hexagonal GaN (space group P63/mmc, hexagonal) | PET-OMat-S (machine-learned potential) | volume 10.0 Å³ per atom [expt.: GaN (P63mc): volume = 11.52 Å³/atom (diffraction)]
orthorhombic ZrNb5N6 (space group Cmmm, orthorhombic) | PET-MAD-S 1.6 (machine-learned potential) | volume 11.1 Å³ per atom
rhombohedral ordered InGa0.5Al0.5Se3 (space group R3, rhombohedral) | PBE+D3 | volume 23.7 Å³ per atom
tetragonal Ti2NbC2N (space group I4mm, tetragonal) | GGA-PBEsol | volume 10.1 Å³ per atom
rhombohedral BaTiO3, -1.2% isotropic strain within the (0001) plane | rigid-ion Morse (force field) (remark: doubtful) | volume 12.6 Å³ per atom [expt.: unstrained BaTiO3 (R3m): volume = 12.83 Å³/atom (diffraction)]
orthorhombic B4N3As (space group Pmm2, orthorhombic) | GGA-PBEsol | volume 7.5 Å³ per atom
hexagonal EuAgAs (space group P63/mmc, hexagonal) | CHGNet 0.3.0 (machine-learned potential) | volume 24.0 Å³ per atom [expt.: volume = 23.86 Å³/atom (diffraction)]
rhombohedral In2Al5P2As5 (space group R3m, rhombohedral) | PET-MAD-S 1.6 (machine-learned potential) | volume 23.7 Å³ per atom